BaAc2ZnO5 (space group I4/mcm) by HSE06 → computed band gap 4.9 eV
In4SnSe4 (space group Pa-3) by r2SCAN+rVV10 → computed band gap 1.4 eV; vs measured: band gap = 1.6 eV (powder, diffuse reflectance UV-visible spectroscopy)
C$_{11}$H$_{11}$Br$_2$N$_2$Sb (space group P2$_1$/m, monoclinic) by HSE06 → computed band gap 2.8 eV
KInW2O8 (space group P-3m1) by HSE06 → computed band gap 6.3 eV